Simulation summary

| Compound | Symmetry | Method | Remark | Result | experiment |
|---|---|---|---|---|---|
| BiMgRbBr₆ | P312 | PET-OMat-S (machine-learned potential) | - | elastic constant C44 4.35 GPa; Poisson's ratio (Hill average) 0.319; longitudinal speed of sound in a polycrystal 2.173 km/s; transverse speed of sound in a polycrystal 1.121 km/s; elastic Debye temperature 109.8 K | - |
| MgK₂SiS₄ | I-42m | MACE-MPA-0 (machine-learned potential) | - | elastic constant C44 8.39 GPa; highest zone-centre vibration of the computed cell 475.5 cm⁻¹; Poisson's ratio (Hill average) 0.283; longitudinal speed of sound in a polycrystal 4.442 km/s; transverse speed of sound in a polycrystal 2.443 km/s; elastic Debye temperature 280.1 K | - |
| Rb₂TeCl₆ | I4/m | LDA | - | elastic constant C44 11.22 GPa; highest zone-centre vibration of the computed cell 295.0 cm⁻¹; Poisson's ratio (Hill average) 0.314; longitudinal speed of sound in a polycrystal 3.149 km/s; transverse speed of sound in a polycrystal 1.639 km/s; elastic Debye temperature 181.9 K | - |
| RuSr₂N₂ | I4/mmm | LDA | - | elastic constant C44 33.21 GPa; Poisson's ratio (Hill average) 0.312; longitudinal speed of sound in a polycrystal 4.869 km/s; transverse speed of sound in a polycrystal 2.542 km/s; elastic Debye temperature 323.3 K | - |
| AlYO₃ | R-3 | PET-OMat-S (machine-learned potential) | - | elastic constant C44 115.3 GPa; Poisson's ratio (Hill average) 0.267; longitudinal speed of sound in a polycrystal 7.885 km/s; transverse speed of sound in a polycrystal 4.446 km/s; elastic Debye temperature 652.2 K | AlYO3 (Pnma): longitudinal speed of sound 8.127 km/s (isotropic value from measured K); AlYO3 (perovskite structure, Pnma): transverse speed of sound 4.57 km/s (polycrystal) |
| ordered Cd₁.₅Zn₀.₅In | P4/mmm | PET-OMat-S (machine-learned potential) | doubtful: it relaxed to a cell whose proportions differ from the given one's by over 8% | elastic constant C44 4.01 GPa; Poisson's ratio (Hill average) 0.467; longitudinal speed of sound in a polycrystal 2.307 km/s; transverse speed of sound in a polycrystal 0.576 km/s; elastic Debye temperature 68.49 K | - |
| SnCrO₂ | P6₃/mmc | PET-OMat-S (machine-learned potential) | - | elastic constant C44 26.84 GPa; Poisson's ratio (Hill average) 0.315; longitudinal speed of sound in a polycrystal 5.816 km/s; transverse speed of sound in a polycrystal 3.021 km/s; elastic Debye temperature 418.2 K | - |
| GaZnPdBa | R3m | PET-MAD-S 1.6 (machine-learned potential) | - | elastic constant C44 13.02 GPa; Poisson's ratio (Hill average) 0.335; longitudinal speed of sound in a polycrystal 3.538 km/s; transverse speed of sound in a polycrystal 1.764 km/s; elastic Debye temperature 203.2 K | - |